First-principles data

Ti2HfCN2 (Imm2, No. 44), neutral missing titanium atom (site 2 of 2), 30-atom cell, from the pure elements by PET-OMat-S (machine-learned potential) → defect formation energy 4.2 eV
monoclinic HfO2 (001) surface, 10.5 Å film by PBE → CBM depth below vacuum 2.9 eV; vs experimental value: HfO2 (phase not stated): electron affinity = 2.7 eV
Pt3Pd2Ni3Si4 (Pm, No. 6), neutral missing palladium atom (12-fold site), 24-atom cell by PBE → density of states within about 0.4 eV of the Fermi energy 0.244 states/eV per atom
Cu6AlSn (Pmm2), neutral Cu vacancy (site 1 of 4), 32-atom cell by PBEsol → average nearest-neighbor outward relaxation at the defect site 0.001 Å, maximum host-atom displacement Δr_max 0.153 Å
ordered Ge0.5Si2.5N4 (I-4, No. 82), neutral germanium antisite on the silicon site (site 2 of 2), 28-atom cell, from the pure elements by LDA → defect formation energy 2.5 eV
ordered Ta0.5Nb0.5N (Imm2, No. 44), sulfur replacing nitrogen (next to 4 Nb and 2 Ta), 1 in 16 by PBE → density of states within about 0.4 eV of the Fermi energy 0.102 states/eV per atom
ScInSi2O7 (C2), neutral Sc interstitial, 33-atom cell, from the pure elements by MACE-MPA-0 (machine-learned potential) → defect formation energy 0.3 eV
scheelite-type YVO4 (I41/a) by PBE → volume per atom 12 Å³/atom; vs experimental value: YVO4 (I41/amd): volume = 13.28 Å³/atom (diffraction)